r²SCAN gives Nb3Cu (space group Pm-3n) a volume of 17 Å³/atom.
r²SCAN gives hexagonal Ta2MoN3 (space group P-62m) a volume of 11 Å³/atom.
r2SCAN+rVV10 gives trigonal HfNb5 (space group P-3m1) a volume of 19 Å³/atom.
HSE06+D3 gives monoclinic diselenium pentoxide (space group P21/c) a volume of 15 Å³/atom. Experimentally, Se2O5 (P21/c) has a volume of 15.85 Å³/atom (diffraction).
r²SCAN gives tetragonal SrCu8Au4Zn (space group I4/mcm) a volume of 16 Å³/atom.
r2SCAN+U predicts that monoclinic sodium cuprate(III) (space group C2/m) has a volume of 11 Å³/atom. When it is measured, the volume is 11.44 Å³/atom (diffraction).
r²SCAN predicts that orthorhombic Li7Mn4As6 (space group Pmm2) has a volume of 19 Å³/atom.
r²SCAN gives Cu4CdZnO8 (space group I-4) a volume of 10 Å³/atom.